Compound & Symmetry & Theory & H$_V$ (empirical estimate) [GPa] & Polycrystalline P-wave velocity [km/s] & Polycrystalline transverse sound velocity [km/s] & Θ$_D$ (elastic) [K] & expt. \\
\hline
zinc-blende GaSb & F-43m & DFT (PBEsol) & 4.649 & 4.103 & 2.350 & 254.4 & Knoop hardness = 450 kgf/mm² (25 g load, orientation-dependent), longitudinal speed of sound = 4.3 km/s, transverse speed of sound = 2.52 km/s, Debye temperature = 265 K (bulk value) \\
cubic gallium phosphide GaP & Pa$\bar{3}$, no. 205 & GFN1-xTB (tight binding) & 6.000 & 5.411 & 3.156 & 378.0 & GaP (F-43m): nanoindentation hardness = 12.5 GPa, longitudinal speed of sound = 6.32 km/s (298 K), transverse speed of sound = 3.75 km/s; GaP (zincblende, F-43m): Debye temperature = 460 K (300 K) \\
cubic B$_4$As$_3$N & P$\bar{4}$3m, no. 215 & MACE-MPA-0 (machine-learned potential) & 13.09 & 7.587 & 4.227 & 611.0 & - \\